{"compound": "orthorhombic Rb2CuVS4", "space_group": "Fddd, no. 70", "system": "structure from r2SCAN with the rVV10 vdW correction", "method": "r2SCAN+rVV10 with independent particles and HSE06's gap, where absorption reaches 1 per μm", "remark": "by direct transitions alone, 0.28 eV above the indirect gap", "calculated optical band gap [eV]": 2.60}
{"compound": "Pb3Bi2S6", "space_group": "Cmcm", "method": "vdW-DF-cx", "lattice constant a [angstrom]": 4.075, "lattice parameter b [angstrom]": 13.356, "unit-cell parameter c [angstrom]": 20.605, "expt.": "a = 4.09, b = 13.58, c = 20.51 Å (diffraction, on the paper's own axes)"}